Computed values

1. Pb6SSe5 (space group C2/m), (010) surface, 6.6 Å film: PBE ⟨dNN⟩ 2.991 Å, extent of the slab's atomic coordinates along the surface normal 4.233 Å, shortest interatomic contact 2.922 Å
2. Mo1 S3 Se1 Ti1 (space group P3m1, No. 156), Cl substitutional on S (Cl_S) (site 3 of 3), 1 in 12: LDA (remark: doubtful) average DOS within approximately ±0.4 eV of the Fermi level 0.328 states/eV per atom
3. Li3 Na3 Sb2 (space group P3m1, No. 156): HSE06@PBE calculated band gap Eg 1.51 eV
4. In2GaSbAs2 (space group P3m1), (11-20) surface, 8.8 Å film: SevenNet-l3i5 (machine-learned potential) surface energy per unit area 0.40 J/m^2
5. Cd2 Se1 Te1 (space group R3m, No. 160), P substitutional on Se (P_Se), 1 in 7: PBEsol substitutional energy 1.74 eV
6. Ge3 N8 Si3 (space group C2, No. 5): LDA atomic volume 10.3 Å³ per atom
7. (11-20) Cd2 Sb2 Sr1 surface (space group P-3m1, No. 164), 9.4 Å film: PBEsol electron affinity 3.29 eV
8. Al1 Ga3 P4 (space group P-43m, No. 215): GFN1-xTB (tight binding) highest zone-center phonon frequency of the computed cell 361.9 cm-1, mixing enthalpy with respect to F-43m GaP and F-43m AlP -34.49 meV atom⁻¹
9. Cr1 Mo2 N4 W1 (space group P-3m1, No. 164), Mn substitutional on Cr (Mn_Cr), 1 in 4: LDA (remark: doubtful) unit cell dimension a 2.799 Å, lattice constant c 10.95 Å, ⟨dNN⟩ (dopant site, 6-fold coordination) 2.042 Å, relative change in volume per atom -0.133 %
10. Ge2 Mg1 Y2 (space group P4/mbm, No. 127): PBEsol ΔHf -0.85 eV/atom
11. Cd1 Se3 Zn2 (space group P3m1, No. 156): PBE+D3(BJ) (remark: doubtful: it includes the strain energy of another functional's geometry) ΔHf -0.62 eV/atom
12. Al2 As1 P1 (space group P-4m2, No. 115), neutral antisite As on the P sublattice (As_P), 32-atom cell, from the pure elements: revPBE (remark: doubtful: it includes the strain energy of another functional's geometry) formation energy 0.31 eV
13. Mo1 Re1 S8 V2, two-dimensional structure: PBE calculated band gap Eg 0.00 eV
14. (11-20) wurtzite magnesium telluride surface (space group P63mc, No. 186), 13.7 Å film: r2SCAN+rVV10 electron affinity 2.94 eV
15. Al1 C1 Nb1 W1 (space group P-6m2, No. 187), neutral W vacancy (V_W), 32-atom cell: r²SCAN average nearest-neighbor outward relaxation at the defect site -0.039 Å, largest displacement of a host atom 0.086 Å
16. Cl6 Cs1 Pt1 Rb1 (space group F-43m, No. 216): PBEsol orientationally averaged effective hole mass (harmonic average) 2.911 m0, Hill-averaged shear modulus GH 7.17 GPa, Hill Young's modulus EH 18.05 GPa, highest zone-center phonon frequency of the computed cell 335.8 cm-1, mixing enthalpy with respect to Fm-3m Cs2PtCl6 and Fm-3m Rb2PtCl6 2.350 meV atom⁻¹, Poisson's ratio from the Hill-averaged bulk and shear moduli 0.258
17. TiGa3 (space group Pm-3m), (111) surface, 4.5 Å film: WC (remark: doubtful: it includes the strain energy of another functional's geometry) surface energy per unit area 1.05 J/m^2
18. Mo1 Si4 W1, (100)-cut slab, about 8 Å thick ({001} on the underlying tetragonal axes): LDA+SOC average DOS within approximately ±0.2 eV of the Fermi level 0.548 states/eV per atom
19. alpha-Sr2VO4 (space group I4/mmm, No. 139), Fe substitutional on vanadium (Fe_V), 1 in 5: PBEsol average DOS within approximately ±0.4 eV of the Fermi level 0.270 states/eV per atom, spin polarization ratio near the Fermi energy 74.00 %, net μ_spin per cell 2 μ_B, largest atomic spin magnetic moment 0.580 μ_B
20. TaNb2Co3Ge2Si (space group Amm2): PBE spin polarization ratio near the Fermi energy -3.37 %, largest atomic spin magnetic moment 0.429 μ_B
21. Cu1 K1 O1 (space group I4/mmm, No. 139), neutral Cu vacancy (V_Cu), 36-atom cell: PBEsol net μ_spin per cell 0.998 μ_B, largest atomic spin magnetic moment 0.169 μ_B
22. Fe2O3 (space group R-3c): PBEsol atomic volume 8.6 Å³ per atom; vs observed: volume = 10.09 Å³/atom (diffraction)
23. GeSi2O6 (space group C2), neutral O vacancy (site 1 of 3), 36-atom cell: PBE calculated largest spacing between adjacent energy levels near the Fermi level 4.484 eV, calculated HOMO-LUMO gap 4.484 eV
24. (010) Ru2 Si3 W1 Zr3 surface (space group Amm2, No. 38), 11.8 Å film: PET-MAD-S 1.6 (machine-learned potential) surface energy per unit area 2.56 J/m^2